Simulation summary

GGA-PBEsol predicts that SiGe (Ama2, no. 40) has a volume of 21 Å³/atom.
DFT-LDA predicts that LiFeS2 (P-3m1, no. 164) has a volume of 13 Å³/atom.
PET-MAD-S 1.6 (machine-learned potential) gives ZrRuSi (P-62m, no. 189) ((11-20) biaxial strain, ε = +2%) a volume of 16 Å³/atom. When unstrained ZrRuSi (P-62m) is measured, the volume is 15.78 Å³/atom (diffraction).
GGA-PBE gives CdZnSnO4 (Pmc21) a volume of 13 Å³/atom.
GGA-PBEsol predicts that NbWMo (P3m1, no. 156) ((0001) biaxial strain, ε = -3%) has a volume of 16 Å³/atom.
GGA-PBEsol gives Hf2TaGeO8 (Pmm2) (at 1.5 GPa) a volume of 11 Å³/atom.
PET-OMAD-S+D3(BJ) (machine-learned potential) gives 15R-SiC (R3m, no. 160) ((0001) biaxial strain, ε = +1.2%) a volume of 10 Å³/atom. Experimentally, unstrained SiC (P3m1) has a volume of 10.34 Å³/atom (diffraction).
CHGNet 0.3.0 (machine-learned potential) predicts that Nb (Im-3m) has a volume of 18 Å³/atom. In the lab, it shows a volume of 17.98 Å³/atom (diffraction).
PET-MAD-S 1.6+D3(BJ) (machine-learned potential) gives Ba2ZnMoO6 (Fm-3m) (at 12 GPa) a volume of 12 Å³/atom.
GGA-PBEsol predicts that SnGe6Si (Cm, no. 8) ((001) biaxial strain, ε = -3%) has a volume of 23 Å³/atom.
PET-OMat-S (machine-learned potential) gives Pd2Si (Fm-3m) (+1% biaxial strain in the (001) plane) a volume of 16 Å³/atom. As measured, unstrained Pd2Si (P-62m) has a volume of 13.94 Å³/atom (diffraction).
vdW-DF-cx predicts that BiSbSe3 (R3m, no. 160) (pressurized to 2 GPa) has a volume of 26 Å³/atom.